Simulation summary

Cr2CN (space group R-3m), (0001)-layered antiferromagnetic order; PBEsol; maximum local spin moment 1.679 Bohr magnetons; E − E(FM start) 17.51 meV per Cr atom
HfSnP2I2 (space group Pm), under biaxial strain of -1% in the (100) plane; optB88-vdW; V/N 30.4 Å³/atom
GeScSbTe4 (space group R3m); LDA; V/N 28.6 Å³/atom
Li3AlH6 (space group R-3), +2% uniaxial strain along [0001]; PBEsol; lattice constant a 7.906 Å; length of lattice vector c 9.544 Å; density ρ 1.039 g/cm3; mean nearest-neighbour distance 1.793 Å; minimum first-shell distance around H 1.744 Å; longest H–neighbour distance in the first coordination sphere 2.058 Å [experiment: unstrained Li3AlH6 (R-3): a = 8.071, c = 9.513 Å (diffraction), density 1.02 g/cm³]
YLuSi2O7 (space group C2), +1.5% axial strain in the [010] direction; PBEsol; strain-induced change in total energy 0.900 meV atom⁻¹; uniaxial stress (tension positive) 1.684 GPa
Mg2GeSnN4 (space group Pc), +2% biaxial strain parallel to (001), zero out-of-plane strain; PBE+D3(BJ); calculated E_gap 1.52 eV
Cu4InAu3Sn4 (space group P4mm); PBE; calculated E_gap 0.00 eV
B3P2As (space group Cmc2_1); PBEsol; aggregate compressional wave velocity VP 9.702 km s⁻¹; transverse acoustic velocity vT in polycrystalline form 6.271 km s⁻¹; θD^el 889.8 K